First-principles data

## rutile (TiO<sub>2</sub>), -1.6% [001] uniaxial strain
Buckingham (force field) results
strain energy: 3.011 meV/atom
uniaxial tensile stress (negative in compression): -5.972 GPa

## Hf2Zr3O10 in R-3m, +3% biaxial strain in the (0001) plane
PBEsol results
ε<sub>⊥</sub> (normal to the (0001) plane): -3.434 %

## GeSiO<sub>4</sub> in P2, -1% [001] uniaxial strain
PBEsol results
remark: doubtful
harmonic mean of the directional hole effective masses: 4.465 m₀

## SnSi<sub>11</sub> in C222
GFN1-xTB (tight binding) results
cell volume per atom: 17.2 Å3/atom

## LiCoPO<sub>4</sub> in I-4
LDA+U results
total magnetic moment per atom: 0.43 μ_B/atom
measured: LiCoPO4 (olivine, orthorhombic, Pnma): saturation moment per atom = 0.5143 μB (along b, pulsed-field magnetization)

## PbSnNb<sub>2</sub>O<sub>6</sub> in P4/mmm
LAK results
remark: doubtful: it includes the strain energy of another functional's geometry
E<sub>form</sub>: -2.17 eV atom⁻¹

## MgSnO<sub>3</sub> in R32, +2.4% [11-20] uniaxial strain
PBEsol results
strain energy: 4.060 meV/atom
uniaxial tensile stress (negative in compression): 5.038 GPa

## Sn<sub>2</sub>Sb<sub>2</sub>O<sub>5</sub> in P-3m1
rVV10 results
theoretical density: 6.249 g/cm3
average nearest-neighbor distance: 2.397 angstrom
lattice parameter along the a axis: 3.596 angstrom
c lattice constant: 13.31 angstrom
average of the 6 shortest interatomic distances from the Sn site: 2.542 angstrom

## CdMnSSe in Cm, -1.5% biaxial strain in the (001) plane
optB88-vdW results
maximum atom-resolved spin moment: 4.496 Bohr magnetons
strain energy: 2.194 meV/atom
direction-averaged in-plane stress σ<sub>ip</sub> (positive for tension): -0.888 GPa

## KMgBi in P4/nmm
PET-OMAD-S (machine-learned potential) results
cell volume per atom: 32.9 Å3/atom

## Ni<sub>3</sub>Au in Imm2, (010) in-plane biaxial strain of +0.5%
PBEsol results
density of states within about 0.2 eV of the Fermi energy: 1.682 states/eV per atom
average electron speed at the Fermi level: 1.753 10⁵ m/s
DOS spin polarization near E<sub>F</sub>: -76.05 %
maximum atom-resolved spin moment: 0.561 Bohr magnetons
strain energy: 0.768 meV/atom
direction-averaged in-plane stress σ<sub>ip</sub> (positive for tension): 1.767 GPa

## NaCl-type CsBr
GW (G₀W₀@PBE) results
computed lowest direct band-gap energy E<sub>dir</sub>: 6.568 eV
measured: CsBr (Pm-3m): band gap = 7.3 eV

## Y<sub>2</sub>Al<sub>2</sub>GeSi in Amm2, at a pressure of 4 GPa
PBEsol results
cell volume per atom: 18.7 Å3/atom

## SnGeSi6 in Cm, +1.6% biaxial strain in the (010) plane, other dimensions held
PBE results
average nearest-neighbor distance: 2.429 angstrom
shortest Ge nearest-neighbour distance: 2.419 angstrom
maximum first-shell Ge–neighbour separation r<sub>max</sub>: 2.488 angstrom

## Ti<sub>3</sub>W<sub>3</sub>C<sub>5</sub> in Cm, (001) in-plane biaxial strain of +1.6%
PET-OMat-S (machine-learned potential) results
cell volume per atom: 11.4 Å3/atom

## Mo2Rh3 in P-3m1
r2SCAN results
E<sub>form</sub>: 0.12 eV atom⁻¹